1. rubidium lead iodide (RbPb2I5) (space group I4/mcm), under 4 GPa pressure: GGA-PBEsol (remark: doubtful) directionally averaged hole effective mass (harmonic mean) 0.814 m_e
2. PdNiGeSi (space group Pmn21), (100) biaxial strain, ε = +0.5%: PET-OMat-S (machine-learned potential) E_strain 0.214 meV per atom, mean biaxial stress (tension positive) 0.500 GPa
3. CaCdCl4, sheet: GGA-PBEsol ionization potential 8.00 eV
4. Ga8Se5S3 (space group Cm), -1.2% biaxial strain in the (100) plane: SevenNet-l3i5+D3(BJ) (machine-learned potential) E_strain 2.711 meV per atom, mean biaxial stress (tension positive) -1.591 GPa
5. CaCuOS (space group Pmmm), under 20 GPa pressure: GGA-PBE calculated band gap 0.00 eV
6. alpha-SnSe (space group Pnma), -0.8% biaxial strain in the (100) plane: GGA-PBE calculated direct gap Eg,dir 0.617 eV [measured: unstrained SnSe (orthorhombic layered, Pnma): smallest direct gap = 1.06 eV (single crystal, 300 K, spectroscopic ellipsometry)]
7. indium gallium phosphide (InGa2P3) (space group Imm2), under 2 GPa pressure: GFN1-xTB (tight binding) atomic volume 22.8 Å³/atom
8. SrLaGaO4 (space group I4mm), -1.5% biaxial strain in the (110) plane: PBE+D3 (remark: doubtful) directionally averaged hole effective mass (harmonic mean) 2.267 m_e